Computed values

formula	symmetry	system	measured	method	remark	result
Sb2S3 (antimony trisulfide)	C2/m, no. 12	nanosheet, 1-layer-thick film	-	r²SCAN+rVV10	-	electron affinity χ 4.73 eV
Au-Ag compound AuAg3	P63/mmc, no. 194	(0001) face, 4.7 Å slab	-	LDA	doubtful	N(E) within ~0.2 eV of EF 0.255 states/eV per atom
L12 PbPd3	-	-	-	PBE	doubtful	N(E) within ~0.4 eV of EF 0.281 states/eV per atom
Ag2TaNbO6	R3	-	-	r²SCAN	-	elastic stiffness c44 32.20 GPa; highest phonon frequency at q = 0 for the cell used in the calculation 907.6 cm-1; VRH Poisson's ratio 0.376; longitudinal sound velocity vl (polycrystalline) 5.265 km/s; polycrystalline transverse sound velocity 2.350 km/s; θD from the mean sound velocity 343.1 K
HfTiO4 (hafnium titanate)	Pmn21, no. 31	(100) face, 5.8 Å slab	-	PBEsol	-	surface energy 0.42 J/m^2
SnSi4C5	P3m1, no. 156	gallium at the silicon position (site 3 of 4), 1/12 substitution	-	optB88-vdW	doubtful: it includes the strain energy of another functional's geometry	ΔE_sub 1.92 eV
BeSiP2	R3m	neutral Be vacancy, 52-atom cell	-	PBEsol	doubtful: the moment doesn't fit the electron count, so bands are partly filled on this k-mesh	total spin moment ms of the cell 0.748 Bohr magnetons; max. atomic spin moment ms 0.075 Bohr magnetons
MgGeO3	C2/m	(100) surface, 6.2 Å film	-	RPBE	-	electron affinity χ 4.48 eV
TiSnTe2Se2	-	sheet	-	PBE	doubtful: the cell's symmetry or starting geometry may have kept it from a lower structure	lattice parameter a 3.742 Å; b-axis lattice constant 6.951 Å; average nearest-neighbour interatomic distance 2.674 Å; vertical height h between the lowest and highest atoms 3.391 Å; average distance from Te to its 2 nearest neighbors 2.890 Å
PbTi2SnO6 (lead titanium tin oxide)	P4mm, no. 99	fluorine at the oxygen position (1-fold site), with 8.33% fluorine	-	r²SCAN	-	lattice parameter a 5.511 Å; c-axis lattice parameter 4.306 Å; mean distance between the dopant and the closest atom 1.991 Å; volume change per atom -1.650 %
NiCo2Si6 (nickel cobalt silicide)	Immm, no. 71	(100) face, 3.8 Å slab	-	PBEsol	-	work function Φ 4.81 eV
CuInTe2 (copper indium telluride)	I-42d, no. 122	(110) face, 8.9 Å slab	-	PBEsol	doubtful: it includes the strain energy of another functional's geometry	surface energy 0.43 J/m^2
HfZr2TiO8 (hafnium zirconium titanium oxide)	I-4, no. 82	-	-	PBE+U	doubtful: it includes the strain energy of another functional's geometry	mixing enthalpy with respect to I41/a HfZrO4 and I41/a ZrTiO4 0.340 meV atom⁻¹
Ni3Te2 (nickel telluride)	P21/m, no. 11	(010) face, 7.5 Å slab	-	PBE	doubtful: it includes the strain energy of another functional's geometry	surface energy 0.90 J/m^2
TaNbN2 (tantalum niobium nitride)	P-6m2, no. 187	-	-	PBE	without LO-TO splitting	highest optical phonon frequency at Γ 596 cm-1
In5P3Sb2	I-4m2, no. 119	-	-	r²SCAN	doubtful: it includes the strain energy of another functional's geometry	ΔHf -0.27 eV/atom
GaInPAs	R3m, no. 160	sulfur at the phosphorus position, 1/7 substitution	-	SevenNet-l3i5 (machine-learned potential)	-	ΔE_sub -0.58 eV
Mg-Cu-Al compound MgCuAl2	Cmcm, no. 63	-	-	PBE+D4	-	N(E) within ~0.2 eV of EF 0.273 states/eV per atom
(11-20)-oriented CdPbSSe surface	R3m, no. 160	6.2 Å slab	-	PET-OMAD-S (machine-learned potential)	-	surface energy 0.36 J/m^2
LiMgH3 (lithium magnesium hydride)	R3c, no. 161	neutral lithium on the magnesium site, supercell size: 70 atoms, reference: pure elements	-	r²SCAN	doubtful: it includes the strain energy of another functional's geometry	E_f 2.65 eV
MgZnCd3O5 (magnesium zinc cadmium oxide)	Cm, no. 8	-	-	SevenNet-0 (machine-learned potential)	-	V/N 15.0 Å³/atom
Si (silicon)	C2/m, no. 12	(001) face, hydrogen-terminated film, 11.0 Å thick	bulk Si (crystalline, Fd-3m): band gap 1.1 eV	PBEsol	-	theoretical energy band gap 0.95 eV
MgZnO2 (magnesium zinc oxide)	R-3m, no. 166	(10-10) face, 4.4 Å slab	-	LDA	-	VBM depth below vacuum 4.54 eV
Lu2O3	R-3c	-	Lu2O3 (I213): volume 13.94 Å³/atom (diffraction)	PBEsol	-	V/N 13.4 Å³/atom
CdHgZn3S5 (cadmium mercury zinc sulfide)	R3m, no. 160	(11-20) face, 7.8 Å slab	-	r²SCAN	-	VBM depth below vacuum 6.21 eV
TiCoSi (titanium cobalt silicide)	Pnma, no. 62	(001) face, 10.2 Å slab	-	PBE	-	work function Φ 3.75 eV
Zr-Ti-Sn compound ZrTiSn2	Pmn21, no. 31	(100) face, 4.2 Å slab	-	r²SCAN	-	N(E) within ~0.2 eV of EF 0.677 states/eV per atom
Ti (titanium)	-	(10-10) slab, approximately 11 Å thick	-	PBEsol	-	work function Φ 3.58 eV
pyrite-type platinum diantimonide	-	neutral nitrogen in an interstitial position, antimony-rich, 24 atoms/cell	-	PET-MAD-S 1.6 (machine-learned potential)	-	E_f 3.46 eV
WMoS4 (tungsten molybdenum sulfide)	R3m, no. 160	neutral molybdenum vacancy, 24-atom simulation cell	-	PBE+D3(BJ)	-	mean outward relaxation of the nearest neighbours around the defect -0.018 Å; maximum change in position of a host atom 0.039 Å
(010)-oriented TlBS3 surface	P21/c, no. 14	17.6 Å slab	-	LDA	-	theoretical energy band gap 1.63 eV
SnGe4CSi14	P1, no. 1	-	-	PBE	-	CBM effective mass 0.29 m_e